## PbCo2Fe (space group Fm-3m), using the FeCo2Ga cell parameters
vdW-DF2 results
net spin moment: 1.22 μB/atom

## V2W2S7Te (space group P3m1), on the lattice of Nb2W2S7Te
revTPSS results
net spin moment: 0.14 μB/atom

## Ti2CoSe4 (space group C2/m)
BEEF-vdW results
net spin moment: 0.18 μB/atom

## GaCoVRu (space group F-43m)
r²SCAN+rVV10 results
net spin moment: 0.25 μB/atom
experiment: GaCoVRu (alloy, Pm-3m): saturation moment per atom 0.21 μB (5 K, VSM magnetisation isotherm up to 40 kOe)

## SnMn2 (space group P-62m), using the Mn2Ge cell parameters
DFT (r2SCAN) results
net spin moment: 1.96 μB/atom
experiment: unstrained SnMn2 (P63/mmc): saturation moment per atom 0.9 μB

## GaMn4Si3 (space group R3)
DFT (PBEsol) results
net spin moment: 0.59 μB/atom

## U2O2Te (space group I4/mmm)
DFT (PBEsol) results
net spin moment: 1.19 μB/atom

## AgAuMn (space group I4mm)
DFT (PBEsol) results
net spin moment: 1.33 μB/atom

## MoRu4Ge3 (space group I4/mmm)
DFT (LDA) results
net spin moment: 0.14 μB/atom

## V5MgO12 (space group C2), +1% [100] uniaxial strain
DFT (r2SCAN) results
net spin moment: 0.17 μB/atom

## Pd6CoFe (space group P4/mmm), at a pressure of 2.5 GPa
DFT (r2SCAN) results
net spin moment: 0.95 μB/atom

## neptunium disilicide (space group C2/c)
rMS-RPBEl results
net spin moment: 0.00 μB/atom

## Co2W (space group Fd-3m), FM spin arrangement
AM05 results
net spin moment: 0.00 μB/atom

## ZnMn3Ca4 (space group Pmm2)
DFT (r2SCAN) results
net spin moment: 1.48 μB/atom

## MnAcTeO6 (space group P-31c)
DFT (PBEsol) results
net spin moment: 0.44 μB/atom

## MnNa2SiSe4 (space group P-4), under biaxial strain of +1% in the (100) plane
HSE12 results
net spin moment: 0.00 μB/atom

## GaMn2Ta (space group P4/mmm), under biaxial strain of +2.4% in the (001) plane
rMS-RPBEl results
net spin moment: 0.49 μB/atom

## Mn2CrGeS6 (space group R3), +1.5% uniaxial strain along [0001]
HISS results
net spin moment: 1.05 μB/atom

## Ni3Co4Pt (space group Pmm2)
BLYP results
net spin moment: 1.11 μB/atom

## ZrMn4In (space group F-43m), spins up-up-down-down
HSEsol results
net spin moment: 0.00 μB/atom

## Sn2Cu2Ce (space group I4/mmm)
MS1 results
net spin moment: 0.20 μB/atom

## Au2UB2C (space group I4/mmm)
DFT (PBEsol) results
net spin moment: 0.00 μB/atom

## CrMoSb4 (space group Cm)
DFT (r2SCAN) results
net spin moment: 0.00 μB/atom

## Cr2VHfN2 (space group Amm2), using the HfVMo2N2 cell parameters
DFT (PBEsol) results
net spin moment: 0.48 μB/atom

## Ti2CrCoPt2Al2 (space group Pmmm), +1.5% uniaxial strain along [100]
DFT (PBEsol) results
net spin moment: 0.06 μB/atom

## NiSn2F6 (space group P-3), FM spin arrangement
DFT (r2SCAN) results
net spin moment: 0.22 μB/atom

## FeTi2Ga2 (space group P4/mbm)
DFT (PBEsol) results
net spin moment: 0.17 μB/atom

## CrAg2O2 (space group P-3m1), ferromagnetic alignment
DFT (LDA) results
net spin moment: 0.53 μB/atom

## CsNiF3 (space group Pm-3m)
DFT (LDA) results
remark: not the ground state
net spin moment: 0.40 μB/atom
experiment: CsNiF3 (phase not stated): saturation moment per atom 0.12 μB (4.2 K, not the form ordering near 2.7 K)

## VHf2S6 (space group R-3)
HSE06+D3(BJ) results
net spin moment: 0.11 μB/atom

## Pd6FeSb (space group P4/mmm)
DFT (r2SCAN) results
net spin moment: 0.59 μB/atom

## AlAg6Ti (space group Pmm2)
PBEsol+SOC results
net spin moment: 0.05 μB/atom